Computed values

Crystal & Space group & Method & Result & measured \\
\hline
CdO$_3$SrZn & No. 11 & r²SCAN + SOC & valence spin splitting 0.00 meV; valence spin splitting coefficient α 0.00 eV Å; conduction spin splitting 0.00 meV; conduction spin splitting coefficient α 0.00 eV Å & - \\
Ag$_6$CuSe$_4$ & No. 121 & r2SCAN & mean Bader charge (Ag) 0.33 e; mean Bader charge (Cu) 0.40 e; mean Bader charge (Se) -0.60 e & - \\
C$_8$H$_{11}$ClCuN$_2$O$_3$S & No. 2 & r²SCAN+rVV10 & nearest neighbours (N–H) 1.02 Å; nearest neighbours (H–C) 1.08 Å; nearest neighbours (N–C) 1.34 Å; nearest neighbours (O–S) 1.45 Å; nearest neighbours (Cu–O) 1.98 Å; nearest neighbours (Cu–Cl) 2.29 Å & - \\
Mn$_2$TaTi$_3$ & No. 123 & r2SCAN & net moment 0.14 μB per atom & - \\
GeK$_2$O$_4$Sr & No. 82 & r2SCAN & electron mass (in the ab plane) 0.45 m_e; electron mass (along c) 0.43 m_e & - \\
Br$_2$FPu & No. 194 & r²SCAN+rVV10 & electron mass (in the ab plane) 15 m_e & - \\
Ca2VN3 & Cmce & r2SCAN & volume 14.1 Å³ per atom & Ca2VN3 (C2/c): volume 14.09 Å³/atom (293 K, diffraction) \\
Ba2InSn3 & Fmmm & r2SCAN & interband ε2 (0.5 eV) 24; interband ε2 (0.75 eV) 28; interband ε2 (1 eV) 23; interband ε2 (1.25 eV) 16; interband ε2 (1.5 eV) 13; interband ε2 (2 eV) 17 & - \\
BRuW & No. 62 & r2SCAN & computed band gap 0.00 eV & - \\
Ag$_2$Ga$_7$ & No. 162 & r2SCAN & states at the Fermi level per eV per atom of its element (Ag 4d) 0.080; states at the Fermi level per eV per atom of its element (Ga 4s) 0.14; states at the Fermi level per eV per atom of its element (Ga 4p) 0.26 & - \\
LiNaPu$_2$S$_4$ & No. 63 & r2SCAN & electron mass (along a) 18 m_e; electron mass (along b) 28 m_e; electron mass (along c) 46 m_e & - \\
CaPt4Sn2 & P42/mnm & r2SCAN & colour CIELAB (L*) 79; colour CIELAB (a*) 1; colour CIELAB (b*) 4; colour CIELAB (C*) 4 & - \\